| Crystal | Symmetry | System | Method | Atomic volume [Å3/atom] | observed |
|---|---|---|---|---|---|
| HfTeSe | C2/m | under 6 GPa | LDA | 23.1 | - |
| Pb2SnSSe2 | Fmm2 | - | PBEsol | 26.8 | - |
| antiferrodistortive STO | - | - | N12 | 11.7 | volume 11.84 Å³/atom (diffraction) |
| Ga₄P₂AsSb | Pmm2 | - | PET-MAD-S 1.6 (machine-learned potential) | 22.9 | - |
| ZnSc₂SnN₄ | I-4 | - | HSE06 | 14.0 | - |
| CdI2-type nickel dioxide | - | uniaxial strain ∥ [1-100]: +1.5% | PET-MAD-S 1.6+D3(BJ) (machine-learned potential) | 10.0 | - |
| Ga₄As₃Bi | P-43m | - | r2SCAN | 24.9 | - |
| YTiSi | P4/nmm | - | HSE06 | 20.4 | - |
| Li₃Tl | Fm-3m | under 4.5 GPa | PBEsol | 15.6 | Li3Tl (Fm-3m) at ambient pressure: volume 18.55 Å³/atom (diffraction) |
| Sc3WRu4 | P4/mmm | - | r2SCAN | 15.9 | - |
| Rb2AuCuSe2 | C2/m | - | PET-OMAD-S (machine-learned potential) | 33.4 | - |
| YScAlN₃ | P3m1 | uniaxial strain ∥ [0001]: +2% | LAK | 11.8 | - |
| ordered Hf₀.₅Zr₀.₅N | P6₃/mmc | - | PBEsol | 11.6 | - |
| In4Al3N6As | R3m | - | HSE12 | 14.7 | - |
| KSrPdAg | Amm2 | - | OFR2 | 29.4 | - |
| Ag₂HgZrS₂TeSe | P1 | - | HSE06 | 27.9 | - |
| VTa₃Nb₂C₃ | P3m1 | - | r2SCAN | 13.4 | - |
| Sc₃Cu₂Zn | P4/mmm | uniaxial strain ∥ [110]: -1% | PBEsol | 16.9 | - |
| Cu₂As | P4/nmm | - | r²SCAN+rVV10 | 13.8 | volume 14.21 Å³/atom (diffraction) |
| Ta5W3N8 | C2/m | - | HISS+SOC | 10.3 | - |
| In₂Ga₂N₃Sb | R3m | under 8 GPa | SOGGA11 | 16.1 | - |
| LaYSnSe | R3m | - | PBEsol | 28.3 | - |
| Pt₉CdIn₂ | P-3m1 | - | HSE06 | 16.0 | - |
| ordered Pd₄Sn₀.₅Ge₀.₅ | C2/m | - | PBEsol | 16.3 | - |
| YRhBC | P4/nmm | - | HSE06 | 13.1 | - |
| MgAl2O4 spinel | Fd-3m | - | AM05 | 9.5 | volume 9.42 Å³/atom (diffraction) |
| ZnCd3SeTe3 | Pmm2 | - | PBEsol | 30.9 | - |
| CaAg₅ | P6/mmm | - | r2SCAN | 20.8 | - |
| V3Ni2 | I4/mmm | +2% uniaxial strain along [001] | r2SCAN | 12.0 | - |
| Fr₂Li₃I₂Br₃ | C2/m | - | PET-MAD-S 1.6 (machine-learned potential) | 35.5 | - |
| Sr2AuBiO6 | C2/m | -0.8% biaxial strain in the (010) plane | MACE-MPA-0+D3(BJ) (machine-learned potential) | 15.1 | - |
| Ti₂N₂O | C2/m | - | r2SCAN | 10.9 | - |